Computed values

rhombohedral NiFe in R-3m
functional: LDA
volume per atom: 10.3 Å^3/atom
measured: NiFe (P4/mmm): volume 11.49 Å³/atom (diffraction)

Zr2WTiO8 in Pm
functional: r2SCAN+rVV10
magnetization M: 0.17 μB per atom

cubic K2VSbO6 in Fm-3m, at 9 GPa
functional: LAK
calculated E_g^dir: 1.700 eV

Cu2ZnGeTe4 in I-4, -1.6% biaxial strain in the (001) plane
functional: LDA
calculated band gap: 0.00 eV

orthorhombic Ni3Au2Cd3 in Pmmm, ε_biax = +1.6% in the (001) plane
functional: PBE
largest Ni–ligand distance in the first coordination shell: 2.940 Å
strain component in the direction normal to (001): -1.993 %

tetragonal hafnium oxide, ε_biax = -3% in the (001) plane
functional: GW (G0W0@PBE)
calculated E_g^dir: 6.455 eV
measured: unstrained HfO2 (monoclinic, P21/c): smallest direct gap 5.61 eV (powder, 300 K, diffuse reflectance)

cubic Li2MgPb in Fm-3m
functional: PBEsol
volume per atom: 19.4 Å^3/atom
measured: volume 19.49 Å³/atom (diffraction)

orthorhombic PtAu in Imma
functional: EAM (force field)
volume per atom: 17.1 Å^3/atom

trigonal Ga2AlN2As in P3m1
functional: PBEsol
volume per atom: 14.5 Å^3/atom

O2-lithium cobalt oxide in P6_3mc, ε_biax = -1.5% in the (0001) plane
functional: PBEsol
E(ε) − E(0): 5.301 meV per atom
average in-plane stress (tensile positive): -6.755 GPa

tetragonal Si5C in I-4m2, +2% [001] uniaxial strain
functional: PBEsol
calculated band gap: 0.00 eV

spinel zinc thiochromite, -1.5% [001] uniaxial strain
functional: PBE
volume per atom: 18.0 Å^3/atom
measured: unstrained ZnCr2S4 (Fd-3m): volume 17.78 Å³/atom (diffraction)

monoclinic TlAlH4 in C2/c
functional: SevenNet-l3i5 (machine-learned potential)
volume per atom: 12.8 Å^3/atom

tetragonal Ti3VO8 in P-4m2, +3% [001] uniaxial strain
functional: r²SCAN
largest single-site spin moment (m_max): 1.059 μB

tetragonal MnFePtCo in P4mm
functional: PBEsol
volume per atom: 12.6 Å^3/atom

tetragonal Si2GeSn in P-4m2, -2% [001] uniaxial strain
functional: PBEsol
remark: without LO-TO splitting
highest-frequency Γ mode without LO–TO splitting: 377 1/cm